Calculated properties

When In3Ga5P2As6 (P1) is calculated with HSE06, the theoretical maximum bandgap in the neighbourhood of the Fermi energy is 0.854 eV and the theoretical E_gap (HOMO-LUMO) is 0.854 eV.
When a neutral Bi vacancy in YCd2BiO6 (R3) (40-atom cell) is calculated with HSE06, the theoretical maximum bandgap in the neighbourhood of the Fermi energy is 1.671 eV, the theoretical E_gap (HOMO-LUMO) is 1.671 eV, the total spin magnetic moment of the cell is 5 μB and the highest spin moment of any atom is 0.863 μB.
When Li substituting for Pb (site 4 of 7) in Pb7S3SeTe3 (Cm) (1 in 21) is calculated with PBEsol, the theoretical maximum bandgap in the neighbourhood of the Fermi energy is 0.367 eV and the theoretical E_gap (HOMO-LUMO) is 0.000 eV.
We ran HISS on Zn substituting for Cu in MgPdCuO4 (Imma) (1 in 4) and found that its theoretical maximum bandgap in the neighbourhood of the Fermi energy is 2.728 eV, its theoretical E_gap (HOMO-LUMO) is 2.728 eV, its total spin magnetic moment of the cell is 3 μB and its highest spin moment of any atom is 0.790 μB.
We ran r²SCAN0 on calcium replacing cadmium in cinnabar-phase CdTe (doped with 8.33% calcium) and found that its theoretical maximum bandgap in the neighbourhood of the Fermi energy is 2.011 eV and its theoretical E_gap (HOMO-LUMO) is 2.011 eV. As measured, undoped CdTe (phase not stated) has a band gap of 1.5 eV (unstressed).
We ran HSE06 on bismuth replacing tungsten in tetragonal BaWO4 (substitution level 1/4) and found that its theoretical maximum bandgap in the neighbourhood of the Fermi energy is 2.865 eV, its theoretical E_gap (HOMO-LUMO) is 0.252 eV, its total spin magnetic moment of the cell is 1 μB and its highest spin moment of any atom is 0.429 μB.
When Ca substituting for Ba in KBaSb (P63/mmc) (1 in 12) is calculated with HSE03, the theoretical maximum bandgap in the neighbourhood of the Fermi energy is 0.699 eV and the theoretical E_gap (HOMO-LUMO) is 0.699 eV.
We ran HSE06 on a two-dimensional structure of HfSSe and found that its theoretical maximum bandgap in the neighbourhood of the Fermi energy is 1.470 eV and its theoretical E_gap (HOMO-LUMO) is 1.470 eV.
We ran HSE06 on iridium replacing magnesium in ilmenite-type MgTiO3 (substitution level 1/8) and found that its theoretical maximum bandgap in the neighbourhood of the Fermi energy is 2.464 eV, its theoretical E_gap (HOMO-LUMO) is 0.000 eV, its total spin magnetic moment of the cell is 1 μB and its highest spin moment of any atom is 0.244 μB. In experiments on undoped MgTiO3 (geikielite, R-3), the band gap is 3.7 eV.
When TiMnO4 (P2_1/c) is calculated with r²SCAN, the theoretical maximum bandgap in the neighbourhood of the Fermi energy is 1.114 eV and the theoretical E_gap (HOMO-LUMO) is 1.114 eV.
When a neutral missing magnesium atom (site 1 of 4) in Mg4CdZn3O8 (P1) (supercell size: 32 atoms) is calculated with HSE06, the theoretical maximum bandgap in the neighbourhood of the Fermi energy is 1.425 eV, the theoretical E_gap (HOMO-LUMO) is 0.826 eV, the total spin magnetic moment of the cell is 2 μB and the highest spin moment of any atom is 0.442 μB.
We ran r²SCAN on selenium replacing arsenic (site 5 of 6) in ordered GaP0.25As0.75 (Pm) (substitution level 1/12) and found that its theoretical maximum bandgap in the neighbourhood of the Fermi energy is 0.987 eV and its theoretical E_gap (HOMO-LUMO) is 0.000 eV. Measurements on GaP0.25As0.75 (alloy, F-43m) find a band gap of 1.72 eV (film, photoluminescence).
We ran r²SCAN0 on K3WO3F3 (R3) and found that its theoretical maximum bandgap in the neighbourhood of the Fermi energy is 7.261 eV and its theoretical E_gap (HOMO-LUMO) is 7.261 eV. In experiments on K3WO3F3 (phase not stated), the band gap is 4.3 eV (single crystal, inter-band transition energy).
When Rb3NiO2 (P4_2/mnm) is calculated with HSE06, the theoretical maximum bandgap in the neighbourhood of the Fermi energy is 2.312 eV, the theoretical E_gap (HOMO-LUMO) is 2.312 eV and the highest spin moment of any atom is 0.950 μB.
We ran DD-r²SCANH on Cd substituting for Nb in InNbO4 (P2/c) (1 in 4) and found that its theoretical maximum bandgap in the neighbourhood of the Fermi energy is 2.436 eV, its theoretical E_gap (HOMO-LUMO) is 1.202 eV, its total spin magnetic moment of the cell is 3 μB and its highest spin moment of any atom is 0.879 μB.
We ran HSE06 on lithium replacing magnesium in Mg2C3 (C2/m) (substitution level 1/24) and found that its theoretical maximum bandgap in the neighbourhood of the Fermi energy is 1.974 eV and its theoretical E_gap (HOMO-LUMO) is 0.000 eV.
We ran HSE06 on a neutral Y vacancy (site 1 of 2) in YScN2 (P-3m1) (48-atom cell) (remark: doubtful: the moment doesn't fit the electron count, so bands are partly filled on this k-mesh) and found that its theoretical maximum bandgap in the neighbourhood of the Fermi energy is 0.597 eV, its theoretical E_gap (HOMO-LUMO) is 0.000 eV, its total spin magnetic moment of the cell is 2.5 μB and its highest spin moment of any atom is 0.374 μB.
We ran HISS on InAlPSb (P2221) and found that its theoretical maximum bandgap in the neighbourhood of the Fermi energy is 1.203 eV and its theoretical E_gap (HOMO-LUMO) is 1.203 eV.
We ran HSE06 on MgZn5S3Se3 (Cm) and found that its theoretical maximum bandgap in the neighbourhood of the Fermi energy is 2.938 eV and its theoretical E_gap (HOMO-LUMO) is 2.938 eV.
We ran HSE06 on selenium replacing nitrogen (site 2 of 4) in Y3Sc4InN8 (P-4m2) (substitution level 1/16) and found that its theoretical maximum bandgap in the neighbourhood of the Fermi energy is 1.089 eV and its theoretical E_gap (HOMO-LUMO) is 0.000 eV.
When As substituting for Se (site 1 of 4) in Pb7S3Se4 (Cm) (1 in 12) is calculated with HSE06, the theoretical maximum bandgap in the neighbourhood of the Fermi energy is 0.555 eV and the theoretical E_gap (HOMO-LUMO) is 0.000 eV.
When Ba2MgBi2 (C2/c) is calculated with HSE06, the theoretical maximum bandgap in the neighbourhood of the Fermi energy is 1.099 eV and the theoretical E_gap (HOMO-LUMO) is 1.099 eV.
We ran HSE06+D3(BJ) on rhodium replacing hafnium in HfSe3 (P2_1/m) (substitution level 1/8) and found that its theoretical maximum bandgap in the neighbourhood of the Fermi energy is 0.361 eV and its theoretical E_gap (HOMO-LUMO) is 0.000 eV. In experiments on undoped HfSe3 (ZrSe3 type, P21/m), the optical gap is 1.02 eV (diffuse reflectance spectroscopy).
We ran PBEsol on Sb substituting for Se (4-fold site) in LaSe2 (C2/m) (1 in 20) and found that its theoretical maximum bandgap in the neighbourhood of the Fermi energy is 0.502 eV and its theoretical E_gap (HOMO-LUMO) is 0.000 eV. In the lab, LaSe2 (P21/c) shows a band gap of 1.06 eV (film, optical transmission).
When W2SSe2Te (P3m1) is calculated with rev-vdW-DF2, the theoretical maximum bandgap in the neighbourhood of the Fermi energy is 0.628 eV and the theoretical E_gap (HOMO-LUMO) is 0.628 eV.
When Li3TaSSe3 (R3m) is calculated with HSE06, the theoretical maximum bandgap in the neighbourhood of the Fermi energy is 3.654 eV and the theoretical E_gap (HOMO-LUMO) is 3.654 eV.
We ran DD-PBE0 on a neutral O interstitial in InGaSSe (C2/m) (24-atom cell) and found that its theoretical maximum bandgap in the neighbourhood of the Fermi energy is 1.875 eV and its theoretical E_gap (HOMO-LUMO) is 1.875 eV.
When aluminum replacing gallium (site 4 of 6) in ordered GaP0.5Sb0.5 (P1) (substitution level 1/12) is calculated with TM, the theoretical maximum bandgap in the neighbourhood of the Fermi energy is 0.298 eV and the theoretical E_gap (HOMO-LUMO) is 0.298 eV.
We ran GLLB-SC on Ga2NP (P-4m2) and found that its theoretical maximum bandgap in the neighbourhood of the Fermi energy is 1.231 eV and its theoretical E_gap (HOMO-LUMO) is 1.231 eV.
When Sb substituting for Sn (site 1 of 2) in Mg3Sn2ZnO6 (Pm) (1 in 4) is calculated with HSE06+D3(BJ), the theoretical maximum bandgap in the neighbourhood of the Fermi energy is 1.215 eV and the theoretical E_gap (HOMO-LUMO) is 0.000 eV.
We ran HSE06 on indium replacing zinc (site 2 of 2) in Zn2SnGeP4 (I-4) (substitution level 1/10) and found that its theoretical maximum bandgap in the neighbourhood of the Fermi energy is 1.765 eV and its theoretical E_gap (HOMO-LUMO) is 0.000 eV.
We ran HSE06+D3(BJ) on a neutral sulfur interstitial in BSF (Amm2) (supercell size: 24 atoms) and found that its theoretical maximum bandgap in the neighbourhood of the Fermi energy is 3.071 eV and its theoretical E_gap (HOMO-LUMO) is 3.071 eV.